compound, space group, functional, result, observed
RbSr2Nb3O10, P4/mmm, DFT (r2SCAN), modulus of rigidity 33 GPa; Young's modulus 89 GPa, -
BiMnO(AsO₄), P1̄, r²SCAN+U, modulus of rigidity 31 GPa; Young's modulus 81 GPa, -
orthorhombic chromium vanadate, Cmcm, hybrid DFT (HSE06), computed bandgap energy 3.7 eV, "optical gap 2.62 eV (from a Tauc plot for direct transitions, at room temperature, by optical absorption, on a pressed polycrystalline pellet)"
mullite-type BiMn₂O₅, -, DFT (r2SCAN), compression modulus 149 GPa, bulk modulus 138 GPa (synchrotron powder XRD in diamond anvil cell)